Computed values

Compound, Space group, Case, experiment, Functional, Remark, Volume [Å³ per atom]
Ni2GeSi, "Pmm2, no. 25", +0.8% uniaxial strain along [001], -, GGA-PBEsol, -, 12.1
MoSSe, P-3m1, -, -, GFN1-xTB (tight binding), doubtful: it relaxed to a cell whose proportions differ from the given one's by over 8%, 19.0
Si4Ge3Sn, "Cm, no. 8", +0.8% uniaxial strain along [010], -, GGA-PBE, -, 23.5
Hf3TiO8, "I-42m, no. 121", -, -, revPBE, -, 11.3
Ge3Si, "P-4m2, no. 115", -2% biaxial strain in the (100) plane, -, GGA-PBEsol, -, 21.5
MgCd2ZnS4, "P3m1, no. 156", P3m1 order with 20% unlike pairs, -, GGA-PBEsol, -, 22.7
zinc-blende MnN, F-43m, -, -, r²SCAN, -, 9.5
BaAuInAs2, "P3m1, no. 156", +3% uniaxial strain along [0001], -, GGA-PBEsol, -, 27.6
GaAlAsSb, "P3m1, no. 156", -, -, MS2, -, 25.6
Cd4SSe2Te, "P3m1, no. 156", P3m1 order with 40% unlike pairs, -, GGA-PBEsol, -, 28.8
TiS2, I-42d, -, TiS2 (C2/m): volume = 39.12 Å³/atom (diffraction), MACE-MPA-0 (machine-learned potential), -, 27.4
CuBiSeCl2, "Cmcm, no. 63", +2.4% biaxial strain in the (001) plane, -, PET-MAD-S 1.6+D3(BJ) (machine-learned potential), -, 23.2
In2PAs, "F-43m, no. 216", -, -, MACE-MPA-0 (machine-learned potential), -, 28.1
LaCu2InO4, "C2/m, no. 12", +2% biaxial strain in the (001) plane, -, r²SCAN, -, 16.1
CsHgAs3O6, R3, +2% biaxial strain in the (0001) plane, -, r²SCAN, -, 20.7
PbSi7, "Amm2, no. 38", -, -, WC, -, 22.0
CoPt3Ge4, "Pm, no. 6", +2.25% biaxial strain in the (001) plane, -, SevenNet-l3i5 (machine-learned potential), -, 16.1
Ti7C3N4, "I4mm, no. 107", at 4.5 GPa, -, GGA-PBEsol, -, 9.4
perovskite erbium ferrite, -, -, volume = 11.15 Å³/atom (diffraction), PBE+U, -, 11.3
Zr2Ni2ZnGe, Amm2, +1% uniaxial strain along [010], -, MACE-MPA-0 (machine-learned potential), -, 15.4
SnCdSeTe, "P4/mmm, no. 123", -, -, r²SCAN, -, 27.6
HgIn, R-3m, -, volume = 24.25 Å³/atom (diffraction), DFT-LDA, -, 23.8
tungstic oxide (WO3), "P-42_1m, no. 113", -, WO3 (P21/c): volume = 13.24 Å³/atom (diffraction), GGA-PBE, -, 14.3
WNbMo2, "Fm-3m, no. 225", -, -, GGA-PBE, -, 16.3